Calculated properties

hexagonal Ge2Sb2Te5 (P-3m1), at 1.5 GPa by rev-vdW-DF2 => relative volume variation -3.459 %
rhombohedral ZrHfSnSrO6 (R3m), -0.5% biaxial strain in the (0001) plane by CHGNet 0.3.0 (machine-learned potential) => average volume per atom 14.8 A^3/atom
rhombohedral InHg2AgY4 (R-3m), +2.25% shear strain between [0001] and [11-20] by optB88-vdW => DOS within ~0.2 eV of EF 1.074 states/eV per atom
B1 LiCl, at 3 GPa by r²SCAN => average electron effective mass 0.42 mₑ
hexagonal PdNi3 (P63/mmc) by SCAN (remark: doubtful: it includes the strain energy of another functional's geometry) => relative total energy (Fm-3m phase taken as zero) -97.52 meV atom⁻¹
SnGeBi4Se8, sheet by HSE => ionization potential 5.70 eV
trigonal Al2Ta3Ti3C4 (P-3m1), +0.8% biaxial strain in the (11-20) plane by optB88-vdW => calculated E_gap 0.00 eV
tetragonal ordered Sn0.5Ge0.5O (P4/nmm), +1.5% biaxial strain in the (001) plane by HSE06@PBE => calculated minimum direct band gap 2.593 eV
TiMoNb2Co8 (P3m1) by SevenNet-0 (machine-learned potential) => K0 210 GPa
Sc3HfCu8 (R3m) by PET-OMat-S (machine-learned potential) => elastic tensor component C44 39.26 GPa, Hill-averaged Poisson ratio 0.330, vL (polycrystal) 4.648 km s⁻¹, shear sound speed (polycrystalline) 2.344 km s⁻¹, ΘD (elastic) 317.1 K
cubic ZnMg3N (Pm-3m) by SCAN => average volume per atom 15.2 A^3/atom
V2W2CN3 (Pmm2), +1% biaxial strain in the (001) plane by PW91 => DOS within ~0.2 eV of EF 0.315 states/eV per atom, elastic strain energy 4.739 meV atom⁻¹, mean biaxial stress (tension positive) 7.656 GPa
NbRuSi (F-43m) by MACE-MPA-0 (machine-learned potential) => vL (polycrystal) 7.171 km s⁻¹, shear sound speed (polycrystalline) 3.519 km s⁻¹, ΘD (elastic) 451.1 K
hexagonal AgRb5Te3 (P-62m) by GGA-PBEsol => average electron effective mass 0.24 mₑ
cubic BaSnO3 (Pm-3m) by RPBE => calculated minimum direct band gap 0.778 eV [observed: smallest direct gap 3.1 eV (cubic perovskite, single crystal, optical transmission)]
Ru2GeSi (P21) by GGA-PBEsol => smallest first-neighbour distance of ruthenium 2.395 Å, distance from ruthenium to the furthest atom in its first coordination sphere 2.952 Å
low quartz (SiO2), +1% biaxial strain in the (11-20) plane by PET-OMat-S (machine-learned potential) => average volume per atom 13.5 A^3/atom [observed: unstrained SiO2 (P3221): volume 13.03 Å³/atom (diffraction)]
trigonal ordered Ge0.875Si0.125 (P3m1) by GGA-PBE => average volume per atom 23.3 A^3/atom
Ga4AsSb3 (Amm2) by GGA-PBE => average volume per atom 28.4 A^3/atom
sinoite (Si2N2O), -3.6% biaxial strain in the (010) plane by PET-OMAD-S+D3(BJ) (machine-learned potential) => average volume per atom 11.1 A^3/atom [observed: unstrained Si2N2O (Cmc21): volume 11.81 Å³/atom (diffraction)]
MnP-type FeAs, at 10 GPa by r²SCAN => calculated E_gap 0.00 eV [observed: FeAs (Pnma) at ambient pressure: band gap 0 eV (metallic, no gap)]
Pd2CuAl (P-6m2), at 4 GPa by GGA-PBE => DOS within ~0.2 eV of EF 0.511 states/eV per atom
rhombohedral AlBSb2 (R3m) by r²SCAN => DOS within ~0.2 eV of EF 0.020 states/eV per atom
trigonal GeSi5C6 (P3m1), on the lattice of SnSi5C6 by GGA-PBEsol => average electron effective mass 0.44 mₑ